DFT results

| formula | space group | method | formation energy from the elements [eV per atom] | experiment |
|---|---|---|---|---|
| B2 ScZn | Pm-3m | r2SCAN | -0.41 | formation enthalpy = -83 kJ/mol (298 K, high-temperature direct synthesis calorimetry) |
| Bi4As2Te3 | P-3m1, no. 164 | rev-vdW-DF2 | -0.11 | - |
| ReIn6O12 | R-3, no. 148 | r2SCAN | -1.79 | - |
| wurtzite-derived orthorhombic zinc tin nitride | Pna21, no. 33 | HSEsol | -0.07 | - |
| B3 aluminum phosphide | - | r2SCAN | -0.75 | formation enthalpy = -166.5 kJ/mol, or -0.8628 eV/atom (single crystal, 298 K) |
| Ni2CoTi | Amm2, no. 38 | r2SCAN | -0.34 | - |
| SnLi2N2 | P-3m1, no. 164 | r2SCAN | -0.38 | - |
| Cu2Pd3 | P4/mmm, no. 123 | r2SCAN | -0.09 | - |